First-principles data

CH4N2S [P21/c], at 8 GPa by HSE06+D3 -> hole mass (harmonic mean over directions) 1.439 m_e
CaCo5 [P6/mmm] by r²SCAN -> formation energy 0.06 eV per atom
In2N4ScY [R3m] by r²SCAN -> formation energy -1.01 eV per atom
Nb6MoRu [I4/mmm] by r2SCAN+rVV10 -> density of states within about 0.2 eV of the Fermi level 0.618 states/eV per atom
AsGa5S3Sb2 [Pmm2] by r²SCAN -> volume 25.8 Å³ per atom
orthorhombic mercuric oxide, -2.4% [010] uniaxial strain by LDA (remark: doubtful) -> hole mass (harmonic mean over directions) 1.185 m_e
Nb5Pb [Cmmm], -0.5% (010) biaxial strain by GGA-PBEsol -> volume 18.3 Å³ per atom
BBe2F2KO3 [R32], relaxed from the R32 structure by r²SCAN -> calculated band gap 6.98 eV [measured: optical gap = 8.43 eV (UV absorption edge)]
V2ReS3Se3 [Cm], on the lattice of Mo2ReS3Se3 by SOGGA -> density of states within about 0.2 eV of the Fermi level 0.322 states/eV per atom, spin polarisation near the Fermi level -28.86 %, largest spin moment on one atom 0.469 μB
β-mercuric iodide by r2SCAN+D3(BJ) -> density 6.235 g/cm³, lattice constant c 13.84 Å [measured: density = 6.094 g/cm³ (β (yellow, orthorhombic)), a = 4.734, b = 7.408, c = 13.943 Å (on the paper's own axes)]
SrZn6 [P4/mmm] by HSE -> density of states within about 0.2 eV of the Fermi level 0.400 states/eV per atom
yttrium oxyiodide [P4/nmm] by MACE-MPA-0 (machine-learned potential) (remark: doubtful: it includes the strain energy of another functional's geometry) -> formation energy -2.87 eV per atom
In4Se8Sn [R3m] by GGA-PBEsol -> formation energy -0.44 eV per atom
Mo2S10Sn2V [P-3m1] by TM (remark: doubtful: it includes the strain energy of another functional's geometry) -> formation energy -0.60 eV per atom
TaW7 [C2/m], +0.8% [100] uniaxial strain by r²SCAN -> longest distance from W to its first shell of neighbours 2.783 Å, mean transverse strain -0.237 %
CdK2Sb2Sr [P-4m2] by r²SCAN -> formation energy -0.75 eV per atom